Simulation summary

Crystal  Space group  expt.  Functional  Result
Ca3Fe2O6  #139  -  GGA-PBE  density 3.95 g/cm³; energy above competing phases 26 meV/atom; cohesive energy 5.33 eV/atom
MgAl2O3(OH)2  #12  -  r2SCAN+D3  density 3.29 g/cm³; energy above competing phases 80 meV/atom
zinc sulfide (ZnS)  #31  ZnS (16-layer polytype, P63mc): volume 19.78 Å³/atom (diffraction)  r²SCAN  volume 20 Å³ per atom
calcite-type cadmium carbonate  -  volume 11.39 Å³/atom (diffraction)  r²SCAN  volume 12 Å³ per atom
MnTeO5  #2  -  r2SCAN+U  volume 10 Å³ per atom
indium monosulfide (InS)  #58  band gap 2.11 eV (orthorhombic, single crystal, 10 K, optical absorption)  HSE  calculated band gap 2.2 eV
TlMoF4  I41md  -  r2SCAN+U  volume 18 Å³ per atom
ScCuAl2  #63  -  r²SCAN  density 4.15 g/cm³; cohesive energy 4.26 eV/atom; states at Fermi level 0.44 per eV per atom